Task: estimate the TASK result for rock-salt SnTe.
Answer: calculated band gap 0.26 eV
Measurements on it find a band gap of 0.18 eV (NaCl type, at L).

Q: What does PBE give for the point defect Si_P (site 3 of 4) in SnGeP4O14 in P1, no. 1 (x_Si = 25%)?
A: The lattice constant a is 5.029 Å, the lattice constant b is 6.944 Å, the lattice constant c is 8.556 Å, the mean distance from the doped site to its 4 nearest neighbours is 1.629 Å and the change in volume per atom is 3.749 %.

Q: What does PBEsol give for InNbSi2 in R3m, no. 160?
A: The lattice constant a is 3.444 Å, the lattice constant c is 21.64 Å, the density is 5.913 g/cm³, the mean distance to the nearest neighbour is 2.544 Å and the shortest distance between two atoms is 2.357 Å.

Task: estimate the AM05 result for Hf2SnS2Se4 in Cm (remark: doubtful).
Answer: electron effective mass 0.60 m_e

Q: What does HSE06@PBE give for the (010) monoclinic ZrO2 surface in P21/c, no. 14 (10.4 Å thick film)?
A: The calculated band gap is 3.47 eV.
Measurements on bulk ZrO2 (P21/c) find a band gap of 5.5 eV.

Q: What does TPSS give for an isolated sheet of rhombohedral CrBr3 (2 ML)?
A: The magnetic moment is 0.75 μB/atom.

Task: estimate the r2SCAN result for the (010) TaAl surface in Cmmm, no. 65 (10.5 Å thick film) (remark: doubtful: it includes the strain energy of another functional's geometry).
Answer: surface energy 2.15 J/m2

Task: estimate the r2SCAN result for wurtzite AlP in P63mc (remark: doubtful: it includes the strain energy of another functional's geometry).
Answer: formation energy -0.75 eV/atom
Experimentally, AlP (cubic, F-43m) has a formation enthalpy of -164.4 kJ/mol, or -0.8519 eV/atom (298 K).

Task: estimate the WC result for the (100) In2AlAs2Sb surface in Imm2, no. 44 (4.3 Å thick film).
Answer: electron affinity 3.63 eV

Q: What does PBEsol give for the point defect W_Ir in IrO2 in P42/mnm, no. 136 (1 in every 8 substituted)?
A: The substitution energy is -3.36 eV.

Task: estimate the LDA result for the (010) Si4CGe3 surface in Cm, no. 8 (5.5 Å thick film).
Answer: mean distance to the nearest neighbour 2.131 Å, distance between the film's outermost nuclei 4.732 Å and shortest distance between two atoms 1.780 Å

Task: estimate the r2SCAN result for Ir2Rh3NiAl6 in Pmmm.
Answer: volume 13.1 Å³/atom

Q: What does PET-MAD-S 1.6 (machine-learned potential) give for the (11-20) surface of InGaSbBi in R3m (9.1 Å film)?
A: The surface energy is 0.38 J/m2.

Q: What does PBEsol give for Hf2ZrCN2 in I4mm, no. 107?
A: The density of states within about 0.2 eV of the Fermi level is 0.249 states/eV per atom, the shear modulus (Hill average) is 188.8 GPa, the Young's modulus (Hill average) is 459.8 GPa, the elastic constant C11 is 515.8 GPa, the elastic constant C12 is 195.7 GPa and the elastic constant C13 is 112.4 GPa.

Task: estimate the PBEsol result for GaAl5As6 in P3m1, no. 156.
Answer: lattice constant a 4.012 Å and lattice constant c 19.78 Å

Task: estimate the PBE result for the (11-20) CoAg surface in R-3m, no. 166 (6.8 Å thick film).
Answer: magnetic moment 0.89 μB/atom

Q: What does PBE give for marcasite LiO2 in Pnnm?
A: The density of states within about 0.4 eV of the Fermi level is 0.545 states/eV per atom.

Task: estimate the PBE+D3(BJ) result for the (100) surface of AlPO4 in I-4 (10.1 Å film) (remark: doubtful: it includes the strain energy of another functional's geometry).
Answer: surface energy 1.16 J/m2

Q: What does HSE06@PBE give for HfZrSi2O8 in I-4m2, no. 119?
A: The calculated widest gap near the Fermi level is 6.812 eV and the calculated gap between filled and empty levels is 6.812 eV.

Q: What does LDA give for the point defect Sn_As (site 3 of 3) in In6PAs5 in P2, no. 3 (1 in every 10 substituted) (remark: doubtful)?
A: The substitution energy is 1.23 eV.

Task: estimate the PBE result for the (0001) A-type La2O3 surface (18.1 Å thick film).
Answer: electron affinity 1.43 eV
In the lab, La2O3 (P-3m1) shows an electron affinity of 1.9 eV.

Q: What does PBE+SOC give for TaNbTe4Se4 in P2, no. 3 (remark: doubtful: it includes the strain energy of another functional's geometry)?
A: The energy of mixing from TaNbTe8 and TaNbSe8 in the P422 structure is -6.497 meV/atom.

Q: What does PBE+D3(BJ) give for Sb substituting for Se (site 1 of 3) in SnPtSSe3 in P3m1 (1 in 12)?
A: The lattice constant a is 3.818 Å, the lattice constant c is 10.34 Å, the mean distance from the doped site to its 3 nearest neighbours is 2.658 Å and the change in volume per atom is -0.646 %.

Task: estimate the r2SCAN+SOC result for the (010) Ti3WCN surface in Imm2, no. 44 (6.4 Å thick film) (remark: doubtful: it includes the strain energy of another functional's geometry).
Answer: surface energy 2.10 J/m2

Q: What does optB88-vdW give for an isolated sheet of alpha-HfNBr (2 ML)?
A: The cleavage energy is 0.33 J/m2.

Task: estimate the r2SCAN result for the neutral point defect P_N in Ga4NP3 in P-4m2, no. 115 (calculated in a cell of 32 atoms).
Answer: mean outward shift of the defect site's first shell of neighbours 0.261 Å and largest shift of a host atom 0.264 Å

Task: estimate the SevenNet-l3i5 (machine-learned potential) result for Ir2RuFe6Ni3 in Cmmm.
Answer: formation energy -0.05 eV/atom

Task: estimate the HSE06@PBE result for the (101) Bi2O2Se surface in I4/mmm, no. 139 (11.1 Å thick film).
Answer: calculated band gap 2.13 eV

Q: What does r2SCAN give for L12 Ni3Pd?
A: The volume is 11.7 Å³/atom.

Task: estimate the PBEsol+U result for CoRh2O4 in I41/amd, no. 141.
Answer: largest spin moment on one atom 2.584 μB
In experiments on CoRh2O4 (cubic spinel, Fd-3m), the ordered moment is 3.11 μB (for Co, 4 K, neutron powder diffraction).

Task: estimate the PBE result for the (10-10) KAlMo2O8 surface in P-3m1, no. 164 (4.9 Å thick film).
Answer: mean distance to the nearest neighbour 1.804 Å, distance between the film's outermost nuclei 6.904 Å and shortest distance between two atoms 1.680 Å

Task: estimate the B3LYP result for the neutral point defect Al_In in InAlO3 in P63/mmc, no. 194 (calculated in a cell of 40 atoms).
Answer: calculated widest gap near the Fermi level 4.343 eV and calculated gap between filled and empty levels 4.343 eV